First-principles data

We ran Boltzmann equation in PET-MAD, on a structure that the potential relaxed and DFT didn't on InZnRbAs2 (I-4m2, No. 119) (temperature: 300) and found that its mean phonon thermal conductivity κ_ph at room temperature from the Peierls-Boltzmann equation with a learned interatomic potential is 1.11 W/m-K, its phonon thermal conductivity in the direction of highest conductivity at room temperature from Boltzmann transport calculations with an ML potential is 1.36 W/m-K, its smallest eigenvalue of κ_lat (ML potential, phonon BTE, T = 300 K) is 0.61 W/m-K, its κ_L anisotropy (max/min) at room temperature from the phonon BTE with an ML potential is 2.24, its mean phonon thermal conductivity κ_ph at room temperature for isotopically pure material (Boltzmann transport, machine-learned force field) is 1.11 W/m-K and its mean frequency-normalised phonon linewidth at room temperature from MLIP-based Boltzmann transport is 6.24 %.
When Sn2Cu2Pt8Y5Lu5Sb8 (I-4, No. 82) (temperature: 300) is calculated with Boltzmann equation in PET-MAD, on a structure that the potential relaxed and DFT didn't, the mean phonon thermal conductivity κ_ph at room temperature from the Peierls-Boltzmann equation with a learned interatomic potential is 2.43 W/m-K, the phonon thermal conductivity in the direction of highest conductivity at room temperature from Boltzmann transport calculations with an ML potential is 2.65 W/m-K, the smallest eigenvalue of κ_lat (ML potential, phonon BTE, T = 300 K) is 2.32 W/m-K, the κ_L anisotropy (max/min) at room temperature from the phonon BTE with an ML potential is 1.14, the mean phonon thermal conductivity κ_ph at room temperature for isotopically pure material (Boltzmann transport, machine-learned force field) is 2.43 W/m-K and the mean frequency-normalised phonon linewidth at room temperature from MLIP-based Boltzmann transport is 1.00 %.
We ran Boltzmann equation in PET-OMat, on a structure that the potential relaxed and DFT didn't on InFe3O6 (Ia-3, No. 206) (temperature: 300, grain: 50) and found that its mean phonon thermal conductivity κ_ph at room temperature from the Peierls-Boltzmann equation with a learned interatomic potential is 6.45 W/m-K, its phonon thermal conductivity in the direction of highest conductivity at room temperature from Boltzmann transport calculations with an ML potential is 6.45 W/m-K, its smallest eigenvalue of κ_lat (ML potential, phonon BTE, T = 300 K) is 6.45 W/m-K, its κ_L anisotropy (max/min) at room temperature from the phonon BTE with an ML potential is 1.00, its mean phonon thermal conductivity κ_ph at room temperature for isotopically pure material (Boltzmann transport, machine-learned force field) is 6.46 W/m-K and its mean frequency-normalised phonon linewidth at room temperature from MLIP-based Boltzmann transport is 2.57 %.
We ran Boltzmann equation in PET-MAD, on a structure that the potential relaxed and DFT didn't on MnGeB2O6 (P312, No. 149) (temperature: 300) and found that its mean phonon thermal conductivity κ_ph at room temperature from the Peierls-Boltzmann equation with a learned interatomic potential is 16.79 W/m-K, its phonon thermal conductivity in the direction of highest conductivity at room temperature from Boltzmann transport calculations with an ML potential is 17.87 W/m-K, its smallest eigenvalue of κ_lat (ML potential, phonon BTE, T = 300 K) is 14.61 W/m-K, its κ_L anisotropy (max/min) at room temperature from the phonon BTE with an ML potential is 1.22, its mean phonon thermal conductivity κ_ph at room temperature for isotopically pure material (Boltzmann transport, machine-learned force field) is 17.14 W/m-K and its mean frequency-normalised phonon linewidth at room temperature from MLIP-based Boltzmann transport is 1.03 %.
When IrGaSi (Cmce) (temperature: 300) is calculated with Boltzmann equation in PET-MAD, on a structure that the potential relaxed and DFT didn't, the mean phonon thermal conductivity κ_ph at room temperature from the Peierls-Boltzmann equation with a learned interatomic potential is 5.08 W/m-K, the phonon thermal conductivity in the direction of highest conductivity at room temperature from Boltzmann transport calculations with an ML potential is 5.15 W/m-K, the smallest eigenvalue of κ_lat (ML potential, phonon BTE, T = 300 K) is 4.98 W/m-K, the κ_L anisotropy (max/min) at room temperature from the phonon BTE with an ML potential is 1.03, the mean phonon thermal conductivity κ_ph at room temperature for isotopically pure material (Boltzmann transport, machine-learned force field) is 5.12 W/m-K and the mean frequency-normalised phonon linewidth at room temperature from MLIP-based Boltzmann transport is 1.20 %.
When AgAsS2 (R-3, No. 148) (temperature: 300) is calculated with Boltzmann equation in PET-MAD, on a structure that the potential relaxed and DFT didn't, the mean phonon thermal conductivity κ_ph at room temperature from the Peierls-Boltzmann equation with a learned interatomic potential is 0.48 W/m-K, the phonon thermal conductivity in the direction of highest conductivity at room temperature from Boltzmann transport calculations with an ML potential is 0.53 W/m-K, the smallest eigenvalue of κ_lat (ML potential, phonon BTE, T = 300 K) is 0.39 W/m-K, the κ_L anisotropy (max/min) at room temperature from the phonon BTE with an ML potential is 1.34, the mean phonon thermal conductivity κ_ph at room temperature for isotopically pure material (Boltzmann transport, machine-learned force field) is 0.48 W/m-K and the mean frequency-normalised phonon linewidth at room temperature from MLIP-based Boltzmann transport is 6.47 %.
We ran Boltzmann equation in PET-MAD, on a structure that the potential relaxed and DFT didn't on Hg3MoO6 (R-3) (temperature: 300) and found that its mean phonon thermal conductivity κ_ph at room temperature from the Peierls-Boltzmann equation with a learned interatomic potential is 1.90 W/m-K, its phonon thermal conductivity in the direction of highest conductivity at room temperature from Boltzmann transport calculations with an ML potential is 2.03 W/m-K, its smallest eigenvalue of κ_lat (ML potential, phonon BTE, T = 300 K) is 1.63 W/m-K, its κ_L anisotropy (max/min) at room temperature from the phonon BTE with an ML potential is 1.25, its mean phonon thermal conductivity κ_ph at room temperature for isotopically pure material (Boltzmann transport, machine-learned force field) is 1.90 W/m-K and its mean frequency-normalised phonon linewidth at room temperature from MLIP-based Boltzmann transport is 6.08 %.
We ran Boltzmann equation in PET-MAD, on a structure that the potential relaxed and DFT didn't on MgK2Cl4 (Pnma, No. 62) (temperature: 300) and found that its mean phonon thermal conductivity κ_ph at room temperature from the Peierls-Boltzmann equation with a learned interatomic potential is 0.77 W/m-K, its phonon thermal conductivity in the direction of highest conductivity at room temperature from Boltzmann transport calculations with an ML potential is 1.05 W/m-K, its smallest eigenvalue of κ_lat (ML potential, phonon BTE, T = 300 K) is 0.54 W/m-K, its κ_L anisotropy (max/min) at room temperature from the phonon BTE with an ML potential is 1.95, its mean phonon thermal conductivity κ_ph at room temperature for isotopically pure material (Boltzmann transport, machine-learned force field) is 0.78 W/m-K and its mean frequency-normalised phonon linewidth at room temperature from MLIP-based Boltzmann transport is 5.72 %.
When PbTiO3 (Cmc21) (temperature: 300) is calculated with Boltzmann equation in PET-MAD, on a structure that the potential relaxed and DFT didn't, the mean phonon thermal conductivity κ_ph at room temperature from the Peierls-Boltzmann equation with a learned interatomic potential is 3.97 W/m-K, the phonon thermal conductivity in the direction of highest conductivity at room temperature from Boltzmann transport calculations with an ML potential is 7.16 W/m-K, the smallest eigenvalue of κ_lat (ML potential, phonon BTE, T = 300 K) is 2.03 W/m-K, the κ_L anisotropy (max/min) at room temperature from the phonon BTE with an ML potential is 3.53, the mean phonon thermal conductivity κ_ph at room temperature for isotopically pure material (Boltzmann transport, machine-learned force field) is 3.99 W/m-K and the mean frequency-normalised phonon linewidth at room temperature from MLIP-based Boltzmann transport is 3.18 %. As measured, PbTiO3 (P4mm) has a thermal conductivity of 5.03 W/(m K) (300 K).
We ran Boltzmann equation in PET-MAD, on a structure that the potential relaxed and DFT didn't on FeLuLiH6 (P6_3mc, No. 186) (temperature: 300) and found that its mean phonon thermal conductivity κ_ph at room temperature from the Peierls-Boltzmann equation with a learned interatomic potential is 8.16 W/m-K, its phonon thermal conductivity in the direction of highest conductivity at room temperature from Boltzmann transport calculations with an ML potential is 8.43 W/m-K, its smallest eigenvalue of κ_lat (ML potential, phonon BTE, T = 300 K) is 8.02 W/m-K, its κ_L anisotropy (max/min) at room temperature from the phonon BTE with an ML potential is 1.05, its mean phonon thermal conductivity κ_ph at room temperature for isotopically pure material (Boltzmann transport, machine-learned force field) is 8.20 W/m-K and its mean frequency-normalised phonon linewidth at room temperature from MLIP-based Boltzmann transport is 3.20 %.
We ran Boltzmann equation in PET-MAD, on a structure that the potential relaxed and DFT didn't on SnZnP2 (P-4m2, No. 115) (temperature: 300, grain: 20) and found that its mean phonon thermal conductivity κ_ph at room temperature from the Peierls-Boltzmann equation with a learned interatomic potential is 43.86 W/m-K, its phonon thermal conductivity in the direction of highest conductivity at room temperature from Boltzmann transport calculations with an ML potential is 45.16 W/m-K, its smallest eigenvalue of κ_lat (ML potential, phonon BTE, T = 300 K) is 41.24 W/m-K, its κ_L anisotropy (max/min) at room temperature from the phonon BTE with an ML potential is 1.10, its mean phonon thermal conductivity κ_ph at room temperature for isotopically pure material (Boltzmann transport, machine-learned force field) is 51.79 W/m-K and its mean frequency-normalised phonon linewidth at room temperature from MLIP-based Boltzmann transport is 0.44 %. In experiments on SnZnP2 (I-42d), the thermal conductivity is 4.2 W/(m K) (polycrystal, 300 K, flash thermal diffusivity).
When Ga2AuCuTe4 (I-4, No. 82) (temperature: 300) is calculated with Boltzmann equation in PET-OMat, on a structure that the potential relaxed and DFT didn't, the mean phonon thermal conductivity κ_ph at room temperature from the Peierls-Boltzmann equation with a learned interatomic potential is 1.25 W/m-K, the phonon thermal conductivity in the direction of highest conductivity at room temperature from Boltzmann transport calculations with an ML potential is 1.28 W/m-K, the smallest eigenvalue of κ_lat (ML potential, phonon BTE, T = 300 K) is 1.18 W/m-K, the κ_L anisotropy (max/min) at room temperature from the phonon BTE with an ML potential is 1.09, the mean phonon thermal conductivity κ_ph at room temperature for isotopically pure material (Boltzmann transport, machine-learned force field) is 1.26 W/m-K and the mean frequency-normalised phonon linewidth at room temperature from MLIP-based Boltzmann transport is 4.52 %.